Calculated properties

Q: What does PBE give for AgNO3 (silver nitrate) in R-3c, #167?
A: The theoretical smallest direct gap is 1.811 eV.

Task: estimate the r2SCAN result for TiV2HfSi8 in Cm, #8 (+1% (001) biaxial strain, out-of-plane dimension fixed).
Answer: mean distance to the nearest neighbour 2.483 Å, shortest distance from Si to its first shell of neighbours 2.371 Å and longest distance from Si to its first shell of neighbours 3.256 Å

Q: What does PBE+D3(BJ) give for Ti2N2IBr in Pmm2, #25?
A: The bulk modulus is 47 GPa.

Task: estimate the PBEsol result for Cs4HfSnCl12 in R-3m.
Answer: formation energy -1.9 eV per atom

In experiments on YTaO4 (C2/c), the band gap is 5.0 eV (transmittance).
Q: What does HSE06 give for M'-yttrium tantalate in P2/c, #13 (Pc starting geometry)?
A: The theoretical smallest direct gap is 6.020 eV and the energy relative to the P2/c structure is 0.00 meV/atom.

Q: What does PBE give for a 2D sheet of InBiSe2Te (isotropic in-plane strain of -1%) (remark: doubtful)?
A: The electron affinity is 4.5 eV.

Task: estimate the r2SCAN+SOC result for ordered Ge0.75Si0.25 in P3m1, #156 (remark: doubtful: it includes the strain energy of another functional's geometry).
Answer: formation energy 0.0 eV per atom

Task: estimate the PBE+D3 result for a 2D sheet of SnO (tin monoxide) (isotropic in-plane strain of +0.8%).
Answer: ionization energy 5.4 eV

Task: estimate the revTPSS result for SnGe5 in I-4m2, #119.
Answer: density of states within about 0.2 eV of the Fermi level 0.042 states/eV per atom

Task: estimate the PBEsol result for a 2D sheet of TaSe2 (tantalum diselenide).
Answer: lowest optical phonon at the zone centre (negative if imaginary) 152.4 cm⁻¹

In the lab, AlN (P63mc) shows a band gap of 6.2 eV (2H, 300 K).
Task: estimate the GW (G₀W₀@PBE) result for wurtzite aluminum nitride.
Answer: theoretical band gap 5.8 eV

Task: estimate the PBEsol result for Zr3TaSi3Ge in Pm, #6.
Answer: mean distance from the Zr site to its 12 nearest neighbours 3.006 Å

Q: What does PBE+D3(BJ) give for HfSSe in P3m1 (-1% uniaxial strain along [11-20])?
A: The energy relative to the unstrained cell is 1.086 meV/atom and the uniaxial stress, positive in tension is -1.285 GPa.

Q: What does PBEsol give for GaAuTe2 in P-3m1, #164 (cell parameters taken from AuAlTe2)?
A: The density of states within about 0.2 eV of the Fermi level is 0.419 states/eV per atom and the mean Fermi velocity is 7.683 10⁵ m/s.

Q: What does PBEsol give for HfZr4N5 in I4/m (-1% uniaxial strain along [001])?
A: The lattice constant a is 7.195 Å, the lattice constant c is 4.492 Å, the density is 8.760 g/cm³, the mean distance to the nearest neighbour is 2.243 Å, the shortest distance from N to its first shell of neighbours is 2.239 Å and the longest distance from N to its first shell of neighbours is 2.302 Å.

As measured, unstrained Te (P3221) has a volume of 33.77 Å³/atom (diffraction).
Q: What does rSCAN give for Te (tellurium) in Pm-3m, #221 (+1% (001) biaxial strain)?
A: The volume is 33 Å³ per atom.

Q: What does HSE06@PBE give for NbTaLi2O6 in R-3, #148?
A: The theoretical band gap is 4.7 eV.

Q: What does optB88-vdW give for FeO in P42/mmc (remark: not the ground state)?
A: The magnetic moment is 1.1 μB per atom.

Task: estimate the LDA result for WSiC2 in R3m, #160.
Answer: density of states within about 0.2 eV of the Fermi level 0.393 states/eV per atom, mean Fermi velocity 3.469 10⁵ m/s, Drude plasma energy (mean over directions) 3.596 eV, Drude plasma energy (in the basal plane) 3.893 eV, Drude plasma energy (along c) 2.913 eV and resistivity times mean free path, ρλ (mean over directions) 15.65 10⁻¹⁶ Ω m²

Q: What does MACE-MPA-0 (machine-learned potential) give for SnZnGe2O7 in C2, #5?
A: The formation energy is -1.7 eV per atom.

Experiment gives unstrained Nb2LaCsO7 (P4/mmm) a = 3.908, c = 11.16 Å (296 K, diffraction).
Q: What does PBEsol give for Nb2LaCsO7 in P4/mmm, #123 (under uniaxial strain of +0.75% in the [001] direction)?
A: The lattice constant a is 3.874 Å, the lattice constant c is 11.33 Å, the density is 5.564 g/cm³, the mean distance to the nearest neighbour is 2.101 Å, the shortest distance from La to its first shell of neighbours is 2.669 Å and the longest distance from La to its first shell of neighbours is 2.739 Å.

Q: What does LDA (VWN) give for SnC (tin carbide) in P63mc, #186 (4 GPa)?
A: The theoretical band gap is 1.1 eV.

In experiments on unstrained Mn3O4 (I41/amd), the volume is 11.21 Å³/atom (diffraction).
Task: estimate the SevenNet-0 (machine-learned potential) result for tetragonal spinel trimanganese tetraoxide (-1% (100) biaxial strain) (remark: not the ground state).
Answer: volume 12 Å³ per atom

Task: estimate the PET-OMat-S (machine-learned potential) result for Co2RhRu in P3m1, #156.
Answer: elastic constant C44 96.74 GPa, Poisson's ratio (Hill average) 0.277, longitudinal speed of sound in a polycrystal 5.878 km/s, transverse speed of sound in a polycrystal 3.265 km/s and elastic Debye temperature 465.3 K

Task: estimate the HSE06 result for Ti2CuYO6 in Pmn21, #31.
Answer: theoretical smallest direct gap 2.076 eV

Task: estimate the PBE result for zircon-type scandium phosphate in I41/amd, #141 (+1% (001) biaxial strain).
Answer: strain normal to the (001) plane -0.561 %

In the lab, unstrained SiO2 (P42/mnm) shows an optical gap of 8.75 eV (single crystal, 290 K, optical absorption threshold).
Task: estimate the PBE0@PBE result for SiO2 in Fd-3m (+0.5% biaxial strain in the (111) plane).
Answer: theoretical smallest direct gap 7.925 eV

In experiments on GaAs (F-43m), the highest zone-centre phonon is 268.2 cm⁻¹ (far-infrared ellipsometry).
Q: What does PBE give for zinc-blende gallium arsenide in F-43m, #216 (remark: without LO-TO splitting)?
A: The highest zone-center phonon is 248 cm⁻¹.

Task: estimate the PET-OMat-S (machine-learned potential) result for In3AlP3As in P3m1 (+1.5% uniaxial strain along [0001], other dimensions held).
Answer: energy relative to the unstrained cell 2.231 meV/atom and uniaxial stress, positive in tension 1.820 GPa

Task: estimate the RPBE result for InMo6S8 Chevrel phase (-2.25% (0001) biaxial strain, out-of-plane dimension fixed) (remark: doubtful).
Answer: density of states within about 0.4 eV of the Fermi level 0.470 states/eV per atom

Q: What does PBEsol give for Y2InGaN4 in P2/m, #10?
A: The density is 6.874 g/cm³, the mean distance to the nearest neighbour is 2.290 Å, the lattice constant a is 5.534 Å, the lattice constant b is 3.358 Å, the lattice constant c is 5.785 Å and the β of the conventional cell is 110.0 °.

Task: estimate the rev-vdW-DF2 result for ordered Sn0.5Ge0.5Se in Cmc21, #36 (+1.6% (100) biaxial strain).
Answer: lattice constant a 5.849 Å, lattice constant b 5.989 Å, lattice constant c 12.08 Å, density 5.481 g/cm³, mean distance to the nearest neighbour 2.685 Å and shortest distance from Se to its first shell of neighbours 2.608 Å